First-principles data

HSE06+D3(BJ) predicts that tetragonal CdMg2AsCl3 [P4/mmm] has a calculated direct gap E_g,dir of 1.675 eV.

r²SCAN predicts that rhombohedral ordered RuGe0.25Si0.75 [R3] (+2% biaxial strain in the (0001) plane) has an atomic volume of 13.7 A^3/atom.

Measurements on WO3 (P4/nmm) find a = 5.25, c = 3.915 Å (α (tetragonal), phase stable 720 to 900 C). Measurements on WO3 (P21/c) find a density of 7.16 g/cm³ (specific gravity). r²SCAN predicts that tetragonal WO3 [P4/nmm] has a density of 6.869 g/cm³ and an a-axis length of 5.327 angstrom.

GGA-PBEsol gives monoclinic ordered SnS0.5Te0.5 [Cm] (-2% uniaxial strain along [100]) a maximum first-shell Te–neighbour separation r_max of 3.116 angstrom and an average lateral strain of 0.680 %.

GGA-PBEsol gives trigonal YLaO3 [P-3m1] (+1% biaxial strain in the (10-10) plane) a softest optical mode frequency at q = 0 (negative if unstable) of 68.85 cm-1.

GFN1-xTB (tight binding) gives Ge4Si3C3 [R3m] a density of states within about 0.2 eV of the Fermi energy of 0.404 states/eV per atom.

PET-OMat-S (machine-learned potential) gives orthorhombic Hf3CN2 [Immm] a Voigt–Reuss–Hill shear modulus of 158.4 GPa and a Hill Young's modulus E_H of 391.8 GPa.

MACE-MPA-0 (machine-learned potential) gives cubic Re3Si [Pm-3n] a softest optical mode frequency at q = 0 (negative if unstable) of -72.07 cm-1.

optB86b-vdW+U predicts that galaxite (Al2MnO4) has a net spin moment of 0.00 μ_B/atom.

GGA-PBEsol predicts that RbAu4Al6 [P-6m2] has a density of states within about 0.4 eV of the Fermi energy of 0.290 states/eV per atom.

PBE+U gives Cs2MnFeF8 [P21/c] a net spin moment of 0.08 μ_B/atom.

GGA-PBEsol gives orthorhombic Al3CuNiCo [Amm2] (+4.5% shear strain between [100] and [001]) a density of states within about 0.2 eV of the Fermi energy of 0.437 states/eV per atom, an E_strained − E_unstrained of 9.287 meV/atom and a shear stress σ_s of 5.593 GPa.

r2SCAN+SOC gives orthorhombic WTiO5 [Pmn21] (at 10 GPa) a calculated direct gap E_g,dir of 1.714 eV.

HSE06@PBE gives KNbO3 [Amm2] (+2% uniaxial strain along [100]) a calculated direct gap E_g,dir of 4.673 eV.

GGA-PBE predicts that tetragonal Al4AuMn [I422] (-0.75% uniaxial strain along [001]) has an atomic volume of 16.4 A^3/atom.

GGA-PBEsol predicts that monoclinic Ge2SiN4 [P21/m] (+0.75% biaxial strain in the (001) plane) has an a-axis length of 7.937 angstrom, a unit-cell parameter b of 3.044 angstrom, a cell parameter along the c axis of 7.891 angstrom, a density of 4.608 g/cm³, an average nearest-neighbor distance of 1.782 angstrom and a shortest N–neighbor distance in the first coordination shell of 1.731 angstrom.

LDA predicts that trigonal ordered Cd0.5Zn0.5O [P3m1] has an atomic volume of 13.4 A^3/atom.

GGA-PBEsol gives rhombohedral ordered ZnS0.8Se0.2 [R3m] (at 12 GPa) an atomic volume of 17.6 A^3/atom.

rSCAN gives trigonal Ni2RuSi6 [P-3m1] a density of states within about 0.2 eV of the Fermi energy of 0.229 states/eV per atom.

In experiments on RuBaO3 (R-3m), the volume is 13.78 Å³/atom (diffraction). GGA-PBEsol predicts that four-layer hexagonal RuBaO3 has an atomic volume of 13.2 A^3/atom.

SevenNet-l3i5 (machine-learned potential) predicts that orthorhombic Ni3CoFe2B6 [Amm2] (remark: without LO-TO splitting) has an ω_max(Γ) of 673 cm-1.

GGA-PBE gives trigonal In2YN3 [P-3m1] (remark: without LO-TO splitting) an ω_max(Γ) of 546 cm-1.

GGA-PBE predicts that Cu3TeS3Cl [R3m] (-2.4% biaxial strain in the (10-10) plane, other dimensions held) has an E_strained − E_unstrained of 10.44 meV/atom and a mean in-plane stress σ_∥ (positive = tensile) of -3.385 GPa.

GGA-PBE gives rhombohedral MgCdSTe [R3m] (+2% biaxial strain in the (10-10) plane) (remark: doubtful) a static dielectric constant κ of 10.1.